Simulation summary

Crystal & Symmetry & Case & Method & Remark & Formation energy from the elements [eV per atom] & expt. \\
\hline
B$_{8}$NbV & C2/m & - & TPSS & doubtful: it includes the strain energy of another functional's geometry & -0.15 & - \\
CdCsCuSe$_{2}$ & Cmme & - & PET-OMat-S (machine-learned potential) & - & -0.70 & - \\
AgH$_{6}$KRbRh & P3m1 & - & rev-vdW-DF2 & - & -0.24 & - \\
Ga$_{5}$N$_{2}$PSb$_{2}$ & R3m & - & rVV10 & doubtful: it includes the strain energy of another functional's geometry & 0.09 & - \\
Sc$_{2}$Te$_{3}$ & R$\bar{3}$ & - & r2SCAN+D3(BJ) & - & -1.46 & - \\
Zr2SSeTe2 & P3m1 & - & vdW-DF-cx & doubtful: it includes the strain energy of another functional's geometry & -1.20 & - \\
LiMg$_{2}$Ni & P4/mmm & - & LDA & - & -0.06 & - \\
MoS$_{8}$SnTiV & P2/m & - & HSE06+D3(BJ) & - & -0.92 & - \\
S$_{4}$Se$_{2}$Ti$_{3}$ & Cm & - & rVV10 & - & -1.33 & - \\
AsLiO$_{4}$Zn & I$\bar{4}$ & - & PBEsol & - & -1.63 & - \\
Pt2AuIn & P4/mmm & - & SCAN+rVV10 & - & -0.36 & - \\
BrK$_{2}$ORb & P4/mmm & - & MACE-MPA-0 (machine-learned potential) & - & -1.42 & - \\
Ti2IrSi2 & P4/mbm & - & PBEsol & - & -0.97 & - \\
CGeSi$_{6}$ & R3m & - & HSE06 & doubtful: it includes the strain energy of another functional's geometry & 0.22 & - \\
As$_{4}$Au$_{2}$Ba$_{3}$Cd$_{2}$ & P$\bar{3}$m1 & - & r²SCAN & - & -0.96 & - \\
Cd$_{2}$MgS$_{2}$Se & I$\bar{4}$m2 & - & PBEsol & - & -0.86 & - \\
HfO$_{3}$Sr & C2/m & - & SCAN+rVV10 & - & -3.66 & HfO3Sr (Pnma): formation enthalpy = -1784 kJ/mol (298 K, Kubaschewski's thermochemical tables) \\
Cu$_{2}$Sr & Fd$\bar{3}$m & - & revTPSS & - & 0.16 & - \\
CoGeNiZn & I$\bar{4}$m2 & - & PBEsol & - & -0.22 & - \\
K$_{6}$O$_{2}$Te & P$\bar{3}$1m & - & r²SCAN & - & -1.16 & - \\
NbNi$_{5}$ & Cmmm & - & OFR2 & doubtful: it includes the strain energy of another functional's geometry & -0.19 & - \\
Ga$_{2}$N$_{2}$TaTi$_{3}$ & P3m1 & - & rev-vdW-DF2 & doubtful: it includes the strain energy of another functional's geometry & -1.21 & - \\
PtS$_{4}$Sn & P3m1 & (2,2) superlattice & rev-vdW-DF2 & - & -0.49 & - \\
MoAl & Cm & - & r²SCAN & - & -0.16 & - \\
MgNi$_{5}$ & Cmmm & - & LDA & doubtful: it includes the strain energy of another functional's geometry & 0.00 & - \\
Cs$_{2}$LaLuS$_{4}$ & P$\bar{3}$m1 & - & PBEsol & - & -1.87 & - \\
Hg6SeSTe4 & C2, No. 5 & - & r2SCAN+rVV10 & - & -0.18 & - \\
GaIn$_{2}$N$_{7}$Sc$_{4}$ & R3m & - & PET-MAD-S 1.6+D3(BJ) (machine-learned potential) & - & -1.34 & - \\
Ba$_{2}$CoLi$_{2}$O$_{2}$Se$_{2}$ & I4/mmm & - & PBEsol & - & -1.67 & - \\
SnTaTi$_{2}$ & Cmcm & - & r²SCAN & - & -0.31 & - \\
Mo$_{5}$TaW$_{2}$ & I4/mmm & - & PBEsol & - & -0.08 & - \\
CuInSn$_{2}$ & P4/mmm & - & PBEsol & - & 0.20 & - \\